DFT results

| compound | space group | functional | bulk elastic modulus [GPa] | experiment |
|---|---|---|---|---|
| tetragonal Ni2Pd4Cu3In3 | I4/mmm | r2SCAN | 156 | - |
| tetragonal SrCu2Si2 | I4/mmm | r2SCAN | 92 | - |
| NaSrAg | Cmcm | r2SCAN | 16 | - |
| monoclinic SrCaBe2O4 | Pc | r2SCAN+rVV10 | 127 | - |
| monoclinic Cs2CuNbTe4 | C2 | r2SCAN | 14 | - |
| triclinic Tl23Cu8MoBr48 | P1 | r2SCAN+U+rVV10 | 27 | - |
| monoclinic Li4Mg2Mn2Sc3AlO12 | P2 | r2SCAN+U | 145 | - |
| CuTaF6 | R-3 | r2SCAN | 16 | - |
| monoclinic W2Re2O13 | C2 | r2SCAN+U+rVV10 | 30 | - |
| Ga12Al11ReN24 | R3 | r2SCAN | 201 | - |
| orthorhombic SrY4Ga5 | Cmcm | r2SCAN+rVV10 | 57 | - |
| CaSc4O6 | C2/m | r2SCAN | 169 | - |
| dimorphite (As4S3) | Pnma | r2SCAN+rVV10 | 11 | bulk modulus 17 GPa (β, 298 K, isothermal) |
| orthorhombic strontium manganite | Pnma | r2SCAN | 85 | SrMnO3 (6-layer polytype, P63/mmc): bulk modulus 143.7 GPa (powder, synchrotron XRD in diamond anvil cell) |
| cubic antiperovskite Mg3AsN | - | r2SCAN+rVV10 | 97 | - |
| BaCdSiTe4 | P4/nbm | r2SCAN+rVV10 | 22 | - |
| SrTe2O7 | P31 | r2SCAN | 107 | - |
| tetragonal Hf3Nb2Sb3 | P4/mmm | r2SCAN | 122 | - |
| tetragonal GdAg8Hg16Ga7S32 | P-42m | r2SCAN | 61 | - |
| orthorhombic NaCa2Nd5Al4O16 | Pmm2 | r2SCAN | 172 | - |
| triclinic CsTl3Zn2B4O10 | P-1 | r2SCAN | 20 | - |
| cubic BaCaTe2 | Fd-3m | r2SCAN+rVV10 | 37 | - |
| LiW4Si9P15 | P-3m1 | r2SCAN+rVV10 | 54 | - |
| triclinic In7Ga8Al16IrO48 | P1 | r2SCAN | 163 | - |